| Crystal | Space group | Case | Functional | Remark | Result | observed |
|---|---|---|---|---|---|---|
| Mg3PbSe2Te2 | Amm2, No. 38 | - | HSE06 | doubtful: it includes the strain energy of another functional's geometry | heat of formation -1.0 eV per atom | - |
| Cu2SnS3 (dicopper tin trisulfide) | Imm2, No. 44 | +2% isotropic strain within the (001) plane | HISS | - | volume 20 A^3/atom | unstrained Cu2SnS3 (Cc): volume = 20.11 Å³/atom (diffraction) |
| Mg3Te5Zn2 | I-4m2, No. 119 | constrained to the Cd3Zn2Te5 lattice | r²SCAN | - | theoretical minimum direct energy gap 2.144 eV | - |
| CaF10SrTi2 | C2, No. 5 | - | r2SCAN+rVV10 | doubtful | average electron effective mass 4.82 m_e | - |
| AlCl8InY2 | P-1, No. 2 | - | DSH | - | theoretical band gap E_g 4.2 eV | - |
| Na2K2SSe | P4mm | - | PET-OMat-S (machine-learned potential) | - | lowest zone-center optical phonon frequency (negative if imaginary) -85.82 cm-1 | - |
| AsCaISr | R3m, No. 160 | - | PBEsol | - | static dielectric constant κ 12 | - |
| Al5Sb3Se3 | Pmm2, No. 25 | - | PBEsol | doubtful | average high-frequency dielectric constant 8.562; static refractive index n(0) averaged over directions 2.926 | - |
| Pb2SSeTe2Zn2 | Pm, No. 6 | constrained to the Pb2Sn2SeSTe2 lattice | HSE06 | doubtful: a control may not isolate what it is meant to, or may not be quite as described | lowest zone-center optical phonon frequency (negative if imaginary) 29.69 cm-1 | - |
| AuF6NO2 | P2/m, No. 10 | under an applied pressure of 1.5 GPa | LDA | - | theoretical minimum direct energy gap 1.913 eV | - |
| Al2B2MgO7 | R32, No. 155 | - | N12 | - | volume 12 A^3/atom | - |
| Rb2SeF4Br2 | I4/mmm | - | r²SCAN | - | lowest zone-center optical phonon frequency (negative if imaginary) 22.01 cm-1; average high-frequency dielectric constant 3.013; static refractive index n(0) averaged over directions 1.736; n_e − n_o 0.584 | - |
| Ti5W | C2/m, No. 12 | - | PBEsol | - | volume 16 A^3/atom | - |
| Co2P2Zr | P-3m1, No. 164 | under an applied pressure of 1.5 GPa | HSE06 | without LO-TO splitting | top zone-centre optical mode 425 cm-1 | - |
| ZrNbSi2 | P21/m | - | LDA | - | near-Fermi-level density of states (DOS, window half-width ≈ 0.2 eV) 0.482 states/eV per atom | - |
| MgBiO3 | R-3 | +2% biaxial strain in the (10-10) plane | HISS | - | volume 13 A^3/atom | - |
| NSiVW | Pmm2, No. 25 | - | r²SCAN | - | near-Fermi-level density of states (DOS, window half-width ≈ 0.2 eV) 0.516 states/eV per atom; average band velocity magnitude at E_F 2.970 10⁵ m/s; free-carrier plasma energy averaged over all directions 3.441 eV; orientation-averaged ρλ product 15.68 10⁻¹⁶ Ω m² | - |
| Zr2AuCu | I4/mmm | - | HSE12 | - | near-Fermi-level density of states (DOS, window half-width ≈ 0.2 eV) 0.856 states/eV per atom; average band velocity magnitude at E_F 5.241 10⁵ m/s | - |
| As5Ga6Sb | P3m1, No. 156 | - | r²SCAN | without LO-TO splitting | top zone-centre optical mode 271 cm-1 | - |
| Bi3Br2ISr6 | C2/m, No. 12 | - | HSE06 | - | volume 39 A^3/atom | - |
| Pb3SeSn2Te4 | R3m, No. 160 | - | rVV10 | doubtful | hole effective mass m_h* harmonically averaged over directions 0.097 m_e | - |
| InRh2V2Zn | P4mm, No. 99 | - | r²SCAN | - | theoretical band gap E_g 0.0 eV | - |
| Ga2In2SSe2Te | Cm, No. 8 | - | r2SCAN+D3(BJ) | - | heat of formation -0.6 eV per atom | - |
| BiCl6Li2Na | R3, No. 146 | - | AM05 | - | volume 24 A^3/atom | - |
| RuTi3 | Fm-3m, No. 225 | - | r²SCAN | - | volume 16 A^3/atom | - |
| MoS3 (molybdenum(VI) sulfide) | Imma, No. 74 | - | PET-MAD-S 1.6 (machine-learned potential) | - | volume 19 A^3/atom | - |
| CuLa2Pt | Amm2, No. 38 | -2.4% isotropic strain within the (100) plane | MACE-MPA-0 (machine-learned potential) | - | volume 25 A^3/atom | - |
| STe5Ti3 | P3m1, No. 156 | constrained to the Zr3STe5 lattice | rVV10 | without LO-TO splitting | top zone-centre optical mode 265 cm-1 | - |
| Al2Ga3P2Sb3 | R3m, No. 160 | -0.5% isotropic strain within the (0001) plane | r²SCAN | - | volume 25 A^3/atom | - |
| F (elemental fluorine) | Cmce, No. 64 | under an applied pressure of 2 GPa | rVV10 | - | volume 12 A^3/atom | - |
| O6Pb2Sn | C2/m, No. 12 | - | PBEsol | - | heat of formation -1.1 eV per atom | - |
| Be3Se4Zn | Amm2, No. 38 | - | optB86b-vdW | doubtful: it includes the strain energy of another functional's geometry | heat of formation -0.8 eV per atom | - |